Computed values

beta-HgS [F-43m] was studied in r2SCAN, where its volume equals 26.0 Å3/atom. Experimentally, HgS (F-43m) has a volume of 25.05 Å³/atom (diffraction).

Within r2SCAN, Nb2CS2 [R-3m] is found to have a volume of 16.6 Å3/atom. Experimentally, it has a volume of 15.76 Å³/atom (diffraction).